DFT results

rocksalt hafnium mononitride(001) surface [Fm-3m], 9.1 Å slab / RPBE / work function 1.6 eV; vs lab value: HfN (Fm-3m): work function 3.7 eV
ordered GeSe0.5Te0.5 [P3m1], aluminum incorporated on the germanium sublattice (site 6 of 6), substitution level 1/18 / DFT (r2SCAN) / lattice constant a 4.079 angstrom / unit-cell edge length c 21.22 angstrom / ⟨d_NN⟩ (dopant site, 6-fold coordination) 2.764 angstrom / ΔV_atom/V_atom -0.900 %
alane (AlH3) [Pnnm], (010) surface plane, 11.1 Å slab / DFT (r2SCAN) / electron affinity χ 3.2 eV
CoCuAl4 [P4/mmm], neutral Co-on-Al antisite, 24-atom cell / DFT-PBE / density of states N(E) averaged over approximately E_F ± 0.4 eV 0.522 states/eV per atom
ZrTiTe2P, isolated sheet / DFT (LDA) (remark: doubtful: it includes the strain energy of another functional's geometry) / formation energy per atom -1.0 eV atom⁻¹
ordered CdTe0.5Se0.5 [P-4m2] / Stillinger-Weber (force field) / volume 31 Å3/atom
CdSiN2(11-20) surface [R3m], 6.3 Å slab / WC / E_vac − E_VBM 5.2 eV
NbSeSBr2 [P-1], isolated sheet, 1-layer slab / HSE06@PBE / electron affinity χ 3.2 eV
Sc3AlN4 [C2/m] / DFT-PBE / volume 11 Å3/atom
Ni2HfTiO6 [R3], chromium incorporated on the nickel sublattice (site 1 of 2), substitution level 1/8 / DFT-PBEsol (remark: doubtful) / largest single-site spin moment (m_max) 2.746 μ_B
TaVN2 [Amm2] / DFT-PBE / density of states N(E) averaged over approximately E_F ± 0.4 eV 0.157 states/eV per atom
PdNiGeSi [Pmn21], (100) surface, 5.0 Å film / DFT (r2SCAN) (remark: doubtful: it includes the strain energy of another functional's geometry) / surface energy per unit area 1.3 J m-2
magnesium metasilicate (MgSiO3) [C2/m], neutral vacancy on the oxygen sublattice (next to 3 Si), 30-atom host supercell / HSE06@PBE / calculated largest eigenvalue gap in the neighborhood of the Fermi level 4.215 eV / calculated occupied-unoccupied gap 4.215 eV; vs lab value: undoped MgSiO3 (enstatite, Pbca): band gap 8.8 eV (300 K, normal-incidence specular reflectance)
FePtGeSi(100) surface [P2_1], 9.4 Å slab / DFT-PBE (remark: doubtful) / work function 4.7 eV
C3Si5(11-20) surface [R3m], 6.4 Å slab / WC / calculated band gap 0.0 eV
elpasolite dipotassium sodium hexafluoroaluminate, neutral vacancy on the aluminum sublattice, 40-atom host supercell / DFT-PBEsol / calculated largest eigenvalue gap in the neighborhood of the Fermi level 5.568 eV / calculated occupied-unoccupied gap 1.164 eV
Li3Ga2AlO6 [C2/m] / DFT-PBE / calculated lowest direct bandgap 4.757 eV
Hf2ZrTiS8 [C2/m], isolated sheet, 1-layer slab / PBE+D3(BJ) / ⟨d_NN⟩ 2.495 angstrom / thickness between the outermost atoms 2.980 angstrom / lattice constant a 3.571 angstrom / b-axis lattice constant 12.34 angstrom
BiSbTe2 [P3m1], Pb substituting for Sb (site 3 of 3), 1 in 9 / PBE+D3(BJ) / lattice constant a 4.350 angstrom / unit-cell edge length c 23.77 angstrom / ⟨d_NN⟩ (dopant site, 3-fold coordination) 3.027 angstrom / ΔV_atom/V_atom 0.481 %
TiTaSi4 [F222], arsenic incorporated on the silicon sublattice (14-fold site), substitution level 1/24 / DFT-PBE (remark: doubtful: it includes the strain energy of another functional's geometry) / ΔE_sub 0.5 eV
ferroelectric LiNbO3 [R3c] / DFT (LDA) / calculated lowest direct bandgap 3.388 eV; vs lab value: smallest direct gap 3.8 eV (single crystal, optical absorption)
BaSrTi2O6 [Fm-3m] / DFT-PBE / calculated band gap 1.8 eV; vs lab value: BaSrTi2O6 (alloy, Pm-3m): band gap 3.46 eV (film, optical absorption edge)
Ag5HgSn2 [Pm], indium incorporated on the tin sublattice (site 1 of 2), substitution level 1/8 / DFT (r2SCAN) / density of states N(E) averaged over approximately E_F ± 0.4 eV 0.245 states/eV per atom
Nb2W2S5Se3 [Pm] / PET-OMat-S (machine-learned potential) (remark: doubtful: it includes the strain energy of another functional's geometry) / formation energy per atom -0.8 eV atom⁻¹
In2GaAl3N6 [P31m] / DFT-PBE / volume 13 Å3/atom
zirconium trichloride (ZrCl3) [P6_3/mcm], neutral vacancy on the chlorine sublattice, 24-atom host supercell / PBE+D3(BJ) / mean outward NN displacement Δr around the defect 0.070 angstrom / largest atomic shift in the host crystal 0.110 angstrom
orthorhombic magnesium silicon nitride(010) surface [Pna2_1], 6.5 Å slab / DFT-PBE / surface energy per unit area 1.9 J m-2
potassium iodide (KI), film, in (001) orientation,, ca. 10 Å thick, outermost potassium exchanged for cesium / DFT-PBEsol / ⟨d_NN⟩ 3.502 angstrom / thickness between the outermost atoms 7.607 angstrom / distance from a substituted site to the nearest host atom in the film 3.509 angstrom
ScHf5(10-10) surface [P-62m], 19.1 Å slab / DFT-PBEsol / density of states N(E) averaged over approximately E_F ± 0.2 eV 0.790 states/eV per atom
IrMn(110) surface [P4/mmm], 3.7 Å slab / DFT-PBE / density of states N(E) averaged over approximately E_F ± 0.2 eV 1.453 states/eV per atom / degree of spin polarisation around E_F 34.27 % / largest single-site spin moment (m_max) 3.537 μ_B
In2PAs [R3m], neutral P vacancy, under +3% of biaxial strain in the (0001) plane ({111} on the underlying cubic axes), 28-atom cell, from the pure elements / SevenNet-l3i5 (machine-learned potential) / formation enthalpy 2.0 eV
Sc2AlN3 [C2/m] / DFT-PBEsol (remark: doubtful) / low-frequency dielectric constant 42